First-principles data

orthorhombic AgCr7N16 (space group Amm2) by HSE06 -> computed bandgap 0.00 eV
rhombohedral Zn8In7BP8S8 (space group R3m) by B3LYP -> volume per atom 22.9 Å^3/atom
VCoOs (space group P63/mmc) by r2SCAN -> mass density 13.49 g/cm3, energy above the convex hull of competing phases 54 meV/atom, cohesion energy 6.01 eV/atom, density of states at the Fermi level 0.50 per eV per atom
tetragonal CsFeAs (space group P4/nmm) by r2SCAN+rVV10 -> ΔHf -0.36 eV/atom
hexagonal Ru2B3 (space group P63/mmc), (0001)-oriented surface, sites: 1 by RPA, on RPBE's structures -> H adsorption energy (RPA) -0.99 eV, ΔE_ads of CO at the RPA level -1.31 eV, atomic hydrogen adsorption energy minus CO adsorption energy within the random-phase approximation (RPA) 0.32 eV
orthorhombic Cu2CoO3 (space group Pmmn) by r2SCAN+U -> volume per atom 10.1 Å^3/atom [measured: volume 9.98 Å³/atom (diffraction)]
V4Mo2O13 (space group C2/m), neutral O vacancy, O-rich by r2SCAN+U -> defect formation enthalpy ΔHf 2.55 eV
tetragonal Mg3Ag2 (space group I4/mmm), (105)-oriented surface by r2SCAN -> vacuum work function 4.03 eV
orthorhombic ZrO2 (space group Pca21) by r2SCAN -> mass density 5.99 g/cm3, energy above the convex hull of competing phases 17 meV/atom, cohesion energy 7.52 eV/atom [measured: ZrO2 (monoclinic, P21/c): cohesive energy 7.63 eV per atom (atomization enthalpy at 298 K, thermochemical cycle); ZrO2 (phase not stated): density 6.1 g/cm³ (ceramic, hot isostatically pressed)]
monoclinic YPd2In2 (space group P21/m) by RPBE -> DFT-RPBE adsorption energy E_ads of H -0.50 eV, RPBE adsorption energy of H relative to that of S 2.11 eV
Sr2IrO4 (space group I4/mmm) by r2SCAN (remark: the magnetic order is undecided) -> largest site-resolved magnetic moment 0.42 Bohr magnetons, magnetization 0.11 T, absolute value of the spin polarization at EF 64 %, magnetic energy difference ΔE = E_other − EFM (lowest-energy other order) 0.0 meV per magnetic atom [measured: Sr2IrO4 (I41/acd): saturation moment per atom 0.0071 μB (polycrystal, 5 K, weak ferromagnet, moment at 70 kOe, vibrating sample magnetometer); Sr2IrO4 (tetragonal layered perovskite, I41/acd): ordered moment 0.208 μB (single crystal, for Ir, 4 K, single-crystal neutron diffraction)]
orthorhombic Hf3GaC (space group Cmcm), (130)-oriented surface by r2SCAN -> vacuum work function 4.00 eV